How well do first-principles methods describe CsUZrTe5 (Pmma)?

Volume
- calculated, DFT-PBEsol: 33.07 Å³/atom
- calculated, DFT-r2SCAN: 36.51 Å³/atom
- calculated, r2SCAN+rVV10: 34.97 Å³/atom
- calculated, SevenNet-l3i5 (machine-learned potential): 36.53 Å³/atom
- experiment: 34.21 Å³/atom (153 K, diffraction)